Simulation summary

| Compound | Space group | Functional | Remark | Result | measured |
|---|---|---|---|---|---|
| Ge3Sn2SiN8 | R-3m | PBE | - | theoretical density 6.401 g cm⁻³; average nearest-neighbor distance 1.986 Å; unit-cell edge length a 6.032 Å; c-axis length 14.71 Å; average distance between Si and its 4 nearest neighbours 1.951 Å; average distance between Sn and its 4 nearest neighbours 2.070 Å | - |
| luzonite-type InGa3N4 | - | PBE | - | theoretical density 6.176 g cm⁻³; average nearest-neighbor distance 2.008 Å; unit-cell edge length a 4.675 Å; average distance between In and its 4 nearest neighbours 2.139 Å; average distance between Ga and its 4 nearest neighbours 1.989 Å | - |
| AlGaMgO4 | Imma | r2SCAN | - | theoretical density 4.433 g cm⁻³; average nearest-neighbor distance 1.936 Å; unit-cell edge length a 5.766 Å; b lattice parameter 5.841 Å; c-axis length 8.230 Å; average distance between Mg and its 4 nearest neighbours 1.957 Å | - |
| SnSiO4 | I4_1md | r2SCAN | - | theoretical density 5.847 g cm⁻³; average nearest-neighbor distance 1.808 Å; unit-cell edge length a 6.371 Å; c-axis length 5.900 Å; average distance between Sn and its 6 nearest neighbours 2.030 Å; average distance between Si and its 6 nearest neighbours 1.839 Å | - |
| HfZr3O8 | I-42m | PBE | - | theoretical density 7.001 g cm⁻³; average nearest-neighbor distance 2.072 Å; unit-cell edge length a 5.111 Å; c-axis length 10.54 Å; average distance between Zr and its 4 nearest neighbours 2.080 Å | - |
| GaB3Sb3P | R3m | PBEsol | - | theoretical density 5.627 g cm⁻³; average nearest-neighbor distance 2.176 Å; unit-cell edge length a 7.421 Å; c-axis length 9.252 Å; average distance between P and its 4 nearest neighbours 2.119 Å; average distance between Sb and its 4 nearest neighbours 2.351 Å | - |
| InAl3AsPSb2 | Pmm2 | PBE | - | theoretical density 4.136 g cm⁻³; average nearest-neighbor distance 2.533 Å; unit-cell edge length a 4.276 Å; b lattice parameter 8.484 Å; c-axis length 6.033 Å; average distance between As and its 4 nearest neighbours 2.552 Å | - |
| CdMgZn2S2Se2 | P2 | PBEsol | - | theoretical density 4.425 g cm⁻³; average nearest-neighbor distance 2.409 Å; unit-cell edge length a 5.652 Å; b lattice parameter 5.649 Å; c-axis length 5.753 Å; lattice parameter β (conventional cell) 90.08 ° | - |
| Si3C5 | P3m1 | PBE | - | theoretical density 3.164 g cm⁻³; average nearest-neighbor distance 1.773 Å; unit-cell edge length a 2.985 Å; c-axis length 9.817 Å; average distance between C and its 4 nearest neighbours 1.816 Å; average distance between Si and its 4 nearest neighbours 1.861 Å | - |
| ZrTa2Au | Ama2 | PBEsol | - | theoretical density 14.80 g cm⁻³; average nearest-neighbor distance 2.699 Å; unit-cell edge length a 5.258 Å; b lattice parameter 7.499 Å; c-axis length 7.397 Å; average distance between Zr and its 14 nearest neighbours 3.067 Å | - |
| chalcopyrite AgGaSe2 | - | PBEsol | - | theoretical density 5.733 g cm⁻³; average nearest-neighbor distance 2.470 Å; unit-cell edge length a 5.917 Å; c-axis length 11.11 Å; average distance between Se and its 4 nearest neighbours 2.513 Å | density = 5.7 g/cm³ (chalcopyrite, 298 K), a = 5.985, c = 10.9 Å (chalcopyrite, 298 K) |
| Rb4Al3GaO8 | P-4m2 | PBEsol | - | theoretical density 3.852 g cm⁻³; average nearest-neighbor distance 2.142 Å; unit-cell edge length a 5.734 Å; c-axis length 8.137 Å; average distance between Al and its 4 nearest neighbours 1.741 Å; average distance between Ga and its 4 nearest neighbours 1.808 Å | - |
| Ga4Al2SbAs5 | Cm | PBEsol | - | theoretical density 4.836 g cm⁻³; average nearest-neighbor distance 2.467 Å; unit-cell edge length a 17.66 Å; b lattice parameter 4.070 Å; c-axis length 8.142 Å; lattice parameter β (conventional cell) 103.3 ° | - |
| ZnGeS3 | R3c | PBE | - | theoretical density 4.143 g cm⁻³; average nearest-neighbor distance 2.372 Å; unit-cell edge length a 6.217 Å; c-axis length 16.83 Å; average distance between Ge and its 6 nearest neighbours 2.485 Å | - |
| BaSnHfZrO6 | Fmm2 | PBEsol | - | theoretical density 7.180 g cm⁻³; average nearest-neighbor distance 2.152 Å; unit-cell edge length a 8.296 Å; b lattice parameter 16.58 Å; c-axis length 8.362 Å; average distance between Zr and its 6 nearest neighbours 2.102 Å | - |
| Zr3C2N | Immm | PBE | - | theoretical density 6.758 g cm⁻³; average nearest-neighbor distance 2.330 Å; unit-cell edge length a 3.307 Å; b lattice parameter 4.668 Å; c-axis length 9.923 Å; average distance between N and its 6 nearest neighbours 2.341 Å | - |
| CsRb3As4O8 | Pm | r2SCAN | - | theoretical density 4.122 g cm⁻³; average nearest-neighbor distance 2.034 Å; unit-cell edge length a 7.532 Å; b lattice parameter 5.521 Å; c-axis length 7.919 Å; lattice parameter β (conventional cell) 91.87 ° | - |
| GaScO3 | R32 | PBEsol | - | theoretical density 5.058 g cm⁻³; average nearest-neighbor distance 1.994 Å; unit-cell edge length a 5.154 Å; c-axis length 13.93 Å; average distance between Sc and its 6 nearest neighbours 2.111 Å | - |
| sulvanite-type Cu3TaSe4 | - | PBE | - | theoretical density 6.044 g cm⁻³; average nearest-neighbor distance 2.466 Å; unit-cell edge length a 5.738 Å; average distance between Se and its 4 nearest neighbours 2.473 Å | a = 5.66 Å (powder, X-ray diffraction) |
| CdMn2S4 | Fd-3m | PBE | not the ground state | theoretical density 4.108 g cm⁻³; average nearest-neighbor distance 2.470 Å; unit-cell edge length a 10.43 Å; average distance between Cd and its 4 nearest neighbours 2.528 Å | - |
| Na2LiN3O6 | Imm2 | PBEsol | - | theoretical density 2.166 g cm⁻³; average nearest-neighbor distance 1.540 Å; unit-cell edge length a 5.272 Å; b lattice parameter 10.27 Å; c-axis length 5.407 Å; average distance between Na and its 7 nearest neighbours 2.452 Å | - |
| Li4Ca4SbPAs2 | Fmm2 | PBE | - | theoretical density 3.013 g cm⁻³; average nearest-neighbor distance 2.701 Å; unit-cell edge length a 8.291 Å; b lattice parameter 8.669 Å; c-axis length 15.05 Å; average distance between P and its 3 nearest neighbours 2.406 Å | - |
| Sn2Pb2Si4C5Ge3 | Pm | r2SCAN | - | theoretical density 6.120 g cm⁻³; average nearest-neighbor distance 2.082 Å; unit-cell edge length a 6.531 Å; b lattice parameter 3.508 Å; c-axis length 12.34 Å; lattice parameter β (conventional cell) 90.55 ° | - |
| AgReO4 scheelite | - | PBE | - | theoretical density 6.578 g cm⁻³; unit-cell edge length a 5.587 Å | density = 6.933 g/cm³, a = 5.35 Å (scheelite type) |